OZn (F-43m), +1.6% biaxial strain in the (110) plane; r2SCAN meta-GGA; density ρ 5.600 g/cm3; nearest-neighbor distance averaged over all atoms 1.986 Å; minimum first-shell coordination distance d_min of Zn 1.986 Å; d_max from Zn to its first coordination shell 1.989 Å; out-of-plane strain ε⊥ for the (110) orientation -1.622 % [expt.: unstrained OZn (hexagonal (6mm), P63mc): density = 5.68 g/cm³ (single crystal)]
Ag4In (C2/m); DFT-LDA; atomic volume 17.0 Å³/atom
AuAlO2 (Pna21); HSE06 hybrid DFT; calculated smallest direct gap 2.133 eV
SSeTe2Zn4 (Amm2); Stillinger-Weber (force field); G_VRH 32.85 GPa; E_VRH 86.96 GPa; VRH Poisson's ratio 0.323; aggregate compressional wave velocity VP 4.906 km/s; isotropic aggregate VS 2.506 km/s; elastic-constant Debye temperature TD 286.2 K
B8NbV (C2/m), at 6 GPa; CHGNet 0.3.0 (machine-learned potential); lowest ω_opt(Γ) (< 0 if imaginary) 114.2 1/cm
GaInMg6Sr (P4mm); HSE06 hybrid DFT; atomic volume 24.9 Å³/atom
AuFrSe (Cmcm); r2SCAN meta-GGA; ε(0) 7.8
Bi2EuMn2 (P-3m1); HSE12s (remark: not the ground state); bulk modulus B 38 GPa
CdK2O2 (I4/mmm); r2SCAN meta-GGA (remark: without LO-TO splitting); ω_max(Γ) 634 1/cm
CsInO4RbTl (P2/m); DFT-LDA (remark: doubtful: it includes the strain energy of another functional's geometry); ΔEf -1.56 eV per atom
Fe5V3 (R32); RPA@PBEsol (remark: doubtful: it includes the strain energy of another functional's geometry); ΔEf -0.08 eV per atom
GeMg4SeTe4 (I4/mmm), at 4 GPa; DFT (PBEsol); atomic volume 23.3 Å³/atom
C5CrSi3Ti (P3m1), -1% biaxial strain in the (0001) plane; r2SCAN meta-GGA; atomic volume 10.9 Å³/atom
Co3Ge (Pm-3m); r2SCAN meta-GGA; net magnetic moment μ 1.20 μ_B/atom
Al3AsIn3N4Sb (Cm); DFT (PBEsol) (remark: doubtful: the cell and its end members may not have kept one structure); mixing energy relative to In3Al3As5Sb and In3Al3N5Sb in the Cm structure 60.10 meV per atom
Be5Se2Te3 (I-4m2); PET-OMAD-S (machine-learned potential) (remark: without LO-TO splitting); ω_max(Γ) 565 1/cm
I6InNa2Y (R3); r2SCAN meta-GGA; ΔEf -1.48 eV per atom
BaSiSr (P42/mmc); TASK; calculated energy gap 0.47 eV
GaNbO4 (F-43m); r²SCAN+D3(BJ); ε(0) 4.1
Bi2Ge3Se2Te4 (R3m); r²SCAN+rVV10; lowest ω_opt(Γ) (< 0 if imaginary) 26.97 1/cm
In2ScZn (P4/mmm); AM05; atomic volume 19.8 Å³/atom
O8Si3Sn (Cmmm), on the lattice of GeSi3O8; G0W0+BSE; n_BSE(589 nm) 1.762
C2La2Ni (I4/mmm); r2SCAN meta-GGA; DOS near EF (about ±0.2 eV) 1.033 states/eV per atom
Ge4HfTa4Ti2Zr (Amm2), at 8 GPa; PET-OMat-S (machine-learned potential); atomic volume 17.1 Å³/atom
In2S2SeTeZn (P1); SCAN+rVV10; electron effective mass 0.16 m₀
As2Co (P21/c), -0.5% uniaxial strain along [010]; DFT (PBEsol); lowest ω_opt(Γ) (< 0 if imaginary) 101.7 1/cm; κl,avg (300 K) 27.84 W m⁻¹ K⁻¹; average lattice thermal conductivity of the isotopically pure crystal at 300 K 27.84 W m⁻¹ K⁻¹ [expt.: unstrained As2Co (P21/c): thermal conductivity = 11.7 W/(m K) (polycrystal, 300 K, total thermal conductivity)]
Al2CNOSc (R-3m); evGW@r²SCAN; calculated smallest direct gap 2.916 eV
Al4As4BSb (I-4m2); PET-MAD-S 1.6 (machine-learned potential); atomic volume 22.2 Å³/atom
In4N3P (P3m1); r2SCAN meta-GGA; atomic volume 17.8 Å³/atom
Ga4SSeTe2 (R3m); vdW-DF-C09; ΔEf -0.45 eV per atom
CGeTi2 (R3m); HSE06 hybrid DFT; ΔEf -0.90 eV per atom
AgMg2Pt (P4/mmm); r2SCAN meta-GGA; elastic-constant Debye temperature TD 246.5 K